C6H4BrN3O4 (P21/c): theory against experiment

Volume. Calculations give 11.03 Å³/atom with r2SCAN+rVV10. In the lab it is 11.56 Å³/atom (173 K, diffraction).